We ran DFT-PBE on double perovskite Sr2LiReO6 (Fm-3m, no. 225) and found that its ⟨ε_∞⟩ is 4.883, its long-wavelength refractive index n_∞ averaged over polarisation directions is 2.210 and its signed birefringence (n_ε − n_ω) is 0.000.
When the (101) surface of defect stannite ZnIn2Se4 (I-42m) (10.5 Å film) is calculated with HSE06@PBE, the valence band maximum below the vacuum level is 6.39 eV.
We ran DFT-PBEsol on a Ti substitutional on Al (site 1 of 2) in ScInAl2O6 (R3, no. 146) (1 in 8) and found that its lattice parameter along the a axis is 5.130 angstrom, its unit-cell parameter c is 13.36 angstrom, its avg. dopant–NN distance (6 neighbors) is 2.012 angstrom and its change in average atomic volume is 1.677 %.
When the (110) surface of L10 PtNi (P4/mmm) (5.7 Å film) is calculated with DFT-PBEsol, the DOS near E_F (about ±0.2 eV) is 2.320 states/eV per atom.
We ran DFT-PBE on an ordered GaAs0.4Sb0.6(11-20) slab (R3m, no. 160) (8.4 Å film) and found that its conduction band minimum below the vacuum level is 3.93 eV.
We ran DFT-PBE on ordered AlAs0.5P0.5 (P-4m2, no. 115) (remark: doubtful) and found that its static k value is 11.0.
We ran DFT (LDA) on NiAl (R-3m) and found that its DOS near E_F (about ±0.2 eV) is 0.376 states/eV per atom and its average band velocity magnitude at E_F is 6.557 10⁵ m/s.
We ran SevenNet-0 (machine-learned potential) on a monoclinic AlNbO4(100) slab (17.5 Å film) and found that its γ_surf is 1.31 J/m^2.
When ordered Hf0.5Ti0.5N (C2/m, no. 12) is calculated with PET-OMAD-S (machine-learned potential) (remark: without LO-TO splitting), the highest Γ-point phonon frequency is 632 cm-1.
When an IrPtSi2(010) slab (P2_1/m, no. 11) (5.4 Å film) is calculated with PET-MAD-S 1.6 (machine-learned potential), the γ_surf is 1.96 J/m^2.
We ran DFT-PBEsol on Sb substituting for Sn in Mg2SnGeO6 (R3) (1 in 4) (remark: doubtful: it includes the strain energy of another functional's geometry) and found that its energy of substitution is 1.79 eV.
We ran PET-MAD-S 1.6 (machine-learned potential) on a RbLiS(100) slab (P4/nmm, no. 129) (8.7 Å film) and found that its γ_surf is 0.42 J/m^2.
We ran SevenNet-0 (machine-learned potential) on a Sn substitutional on Ga in InGaSeTe (P-6m2, no. 187) (under -0.5% of biaxial strain in the (0001) plane (on the ordered crystal's own axes), 1 in 8) (remark: doubtful: it includes the strain energy of another functional's geometry) and found that its energy of substitution is 0.35 eV.
We ran DFT-PBE on an ordered HgSe0.5Te0.5(11-20) slab (P3m1, no. 156) (9.1 Å film) and found that its conduction band minimum below the vacuum level is 4.57 eV.
When a neutral S-on-Mo antisite in a sheet of WMoS4 (36-atom cell) is calculated with DFT-HSE06, the theoretical HOMO-LUMO gap is 0.821 eV.
We ran DFT-r2SCAN on P substituting for Se (site 1 of 3) in Zn6S2Se3Te (P3m1) (1 in 9) and found that its lattice parameter along the a axis is 3.967 angstrom, its unit-cell parameter c is 19.71 angstrom, its avg. dopant–NN distance (4 neighbors) is 2.296 angstrom and its change in average atomic volume is -0.889 %.
When a neutral vacancy on the S sublattice (site 3 of 3) in Cd3ZnS3Se (P3m1, no. 156) (32-atom cell, from the pure elements) is calculated with DFT-r2SCAN (remark: doubtful: it includes the strain energy of another functional's geometry), the E_f is 3.38 eV.
When Ni2Cu3 (I4/mmm) is calculated with MEAM (force field), the V/N is 11.4 Å³/atom.
When MgGe2O5 (Pc) is calculated with SevenNet-0 (machine-learned potential), the K_0 is 78 GPa.
As measured, undoped ZrO2 (P21/c) has a band gap of 5.5 eV. When a neutral O interstitial in rutile-type ZrO2 (P42/mnm) (24-atom cell) is calculated with DFT (LDA), the theoretical largest energy gap near the Fermi level is 3.511 eV and the theoretical HOMO-LUMO gap is 3.511 eV.
When TiVO3 (R3c, no. 161) is calculated with DFT-PBE, the net magnetic moment μ is 0.32 Bohr magnetons per atom.
Experiment gives CsCdF3 (Pm-3m) a = 4.47 Å. We ran DFT-r2SCAN on cubic perovskite CsCdF3 (Pm-3m, no. 221) and found that its lattice parameter along the a axis is 4.487 angstrom.
We ran DFT-r2SCAN on the (11-20) surface of BaAgAs (P63/mmc) (4.5 Å film) and found that its conduction band minimum below the vacuum level is 2.44 eV.
When a Ta3Ti(010) slab (Cmmm, no. 65) (7.0 Å film) is calculated with DFT-PBE, the DOS near E_F (about ±0.2 eV) is 1.603 states/eV per atom.
When a freestanding sheet of ordered Sb2Se0.5Te2.5 (C2/m, no. 12) (1 layer) is calculated with DFT (LDA), the conduction band minimum below the vacuum level is 4.65 eV.
When a 2H-SiC(10-10) slab (8.0 Å film, hydrogen-capped) is calculated with DFT-PBEsol, the surface energy γ relative to the bulk crystal and gas-phase H2 is 0.010 J/m^2.
We ran PBEsol+D3(BJ) on the (010) surface of In3P2Sb (Imm2) (12.9 Å film) and found that its γ_surf is 0.95 J/m^2.
Experimentally, the (001) surface of Fe (Im-3m) has a work function of 4.4 eV ((001) face, approximate value). When a bcc Fe(001) slab (11.2 Å film) is calculated with AM05, the E_vac − E_F is 3.52 eV.
We ran HSE03 on a chalcopyrite ZnSiAs2(110) slab (5.9 Å film) and found that its valence band maximum below the vacuum level is 5.50 eV.
When GaSi11N16 (Pm, no. 6) is calculated with DFT-PBE (remark: doubtful: the moment doesn't fit the electron count, so bands are partly filled on this k-mesh), the theoretical largest energy gap near the Fermi level is 4.141 eV and the theoretical HOMO-LUMO gap is 0.000 eV.
When an AuCuSn8(100) slab (C222, no. 21) (9.7 Å film) is calculated with WC (remark: doubtful: it includes the strain energy of another functional's geometry), the γ_surf is 0.78 J/m^2.
When a neutral vacancy on the Mg sublattice (next to 2 Ca and 10 Mg) in CaMg14Nb (P-6m2, no. 187) (48-atom cell) is calculated with DFT-PBE, the DOS near E_F (about ±0.4 eV) is 0.523 states/eV per atom.